Computed values

Crystal & Symmetry & System & Theory & Remark & Result & observed \\
\hline
Re$_2$Ba$_3$O$_7$ & No. 139 & - & r2SCAN+rVV10 & - & maximum local moment m$_{max}$ 1.18 μ_B; saturation magnetic polarisation J$_s$ 0.00 T & - \\
NaB$_2$F$_7$ & No. 34 & - & GGA-PBE & - & K$_0$ 6 GPa & - \\
Ni$_4$Zr$_3$Sb$_4$ & No. 121 & - & r²SCAN & - & density 7.47 g cm⁻³; energy of cohesion 4.90 eV per atom & - \\
Mn$_4$NaO$_8$ & No. 12 & - & r²SCAN & - & maximum local moment m$_{max}$ 2.55 μ_B; saturation magnetic polarisation J$_s$ 0.00 T; unsigned degree of spin polarisation at E$_F$ 0.0 %; magnetic energy difference ΔE = E$_{other}$ − E$_{FM}$ (lowest-energy other order) -51 meV per magnetic atom & - \\
Re$_2$PrSi$_2$ & No. 74 & - & GGA-PBE & - & K$_0$ 142 GPa & - \\
IrTlSe$_2$ & No. 166 & - & HSE & - & calculated electronic band gap 0.00 eV & - \\
TlLi$_3$O$_2$ & No. 129 & - & r2SCANh & - & calculated smallest direct gap 2.67 eV; density 6.21 g cm⁻³ & - \\
Ca$_3$N & No. 193 & - & r2SCAN+rVV10 & - & formation energy from the elements -0.67 eV per atom & - \\
Cd$_2$Ba$_3$O$_3$S$_2$ & No. 160 & - & r2SCAN+rVV10 & - & formation energy from the elements -2.08 eV per atom & - \\
Na2BeB2O5 & C2/c & - & GGA-PBE & - & formation energy from the elements -2.37 eV per atom & - \\
Ga$_2$Pt$_4$Ca & No. 140 & spin-restricted & r²SCAN & - & density 12.77 g cm⁻³; energy of cohesion 5.08 eV per atom; N(E$_F$) 0.43 per eV per atom & - \\
Sr4Mn2O7 & Amm2 & - & r2SCAN+U & the magnetic order is undecided & maximum local moment m$_{max}$ 3.29 μ_B; saturation magnetic polarisation J$_s$ 0.49 T; unsigned degree of spin polarisation at E$_F$ 100 %; magnetic energy difference ΔE = E$_{other}$ − E$_{FM}$ (lowest-energy other order) 0.6 meV per magnetic atom & - \\
TiMo2B2 & P4/mbm & - & r²SCAN & - & magnetic moment per atom 0.00 μB/atom & - \\
AuLuSe$_2$ & No. 58 & - & HSE & - & calculated smallest direct gap 2.11 eV & - \\
KFeSi2O6 & Fdd2 & - & r2SCAN+U & - & magnetic moment per atom 0.00 μB/atom & - \\
Cl & No. 64 & - & diffusion Monte Carlo on cohesion (with LDA's fixed nodes, against r2SCAN+rVV10) & - & DMC correction to E$_{coh}$ -0.09 eV per atom & - \\
FeMn$_2$Cl$_7$ & No. 2 & - & r2SCAN+rVV10 & - & conduction-band-edge exchange splitting ΔE$_{ex}$ 0.00 eV & - \\
FeCs$_2$BO$_4$ & No. 216 & - & r2SCAN+U & - & magnetic moment per atom 0.00 μB/atom & - \\
IrNiRe & No. 11 & - & r²SCAN & - & atomic volume 13.1 Å^3/atom & - \\
EuKO$_2$ & No. 166 & - & HSE & - & calculated electronic band gap 3.27 eV & - \\
LiAlS2 & P3121 & - & a learned potential, which relaxed it where DFT didn't & - & MLIP-optimized volume 18.94 Å^3/atom; formation energy from geometry optimization with a machine learning interatomic potential alone -1.439 eV per atom; energy above hull (E$_{hull}$) from relaxation with only a machine learning interatomic potential 94 meV per atom & - \\
Os$_2$TaSc & No. 225 & - & r²SCAN & - & atomic volume 16.1 Å^3/atom & - \\
ordered Hf$_{0.5}$Zr$_{0.5}$O$_2$ & No. 4 & - & HSE & - & calculated smallest direct gap 5.85 eV & - \\
Ga$_2$MgS$_4$ & No. 82 & - & r²SCAN & - & atomic volume 22.2 Å^3/atom & Ga2MgS4 (C2/c): volume 20.81 Å³/atom (diffraction) \\
Ca$_2$SiB$_7$ & No. 26 & - & r²SCAN & - & density 2.65 g cm⁻³; energy above the convex hull of competing phases 25 meV per atom; energy of cohesion 5.68 eV per atom; N(E$_F$) 0.13 per eV per atom & - \\
Fe$_2$As$_2$O$_7$ & No. 1 & - & r2SCAN+U & - & magnetic moment per atom 0.00 μB/atom & - \\
CaKAs & No. 187 & - & r2SCAN+rVV10 & - & atomic volume 35.7 Å^3/atom & - \\
MnRh$_2$Si & No. 225 & - & GGA-PBE & - & atomic volume 13.4 Å^3/atom & - \\
BaPb2F6 & P-62c & - & HSEsol & - & calculated electronic band gap 5.54 eV & - \\
SnRb$_2$Sb$_2$ & No. 72 & - & r2SCAN+rVV10 & - & density 4.16 g cm⁻³; energy above the convex hull of competing phases 20 meV per atom; energy of cohesion 2.61 eV per atom & - \\
Lu2Ti2BS3 & P-3m1 & - & GGA-PBE & - & formation energy from the elements -1.38 eV per atom & - \\
AuCs & No. 216 & - & GGA-PBE & - & magnetic moment per atom 0.00 μB/atom & - \\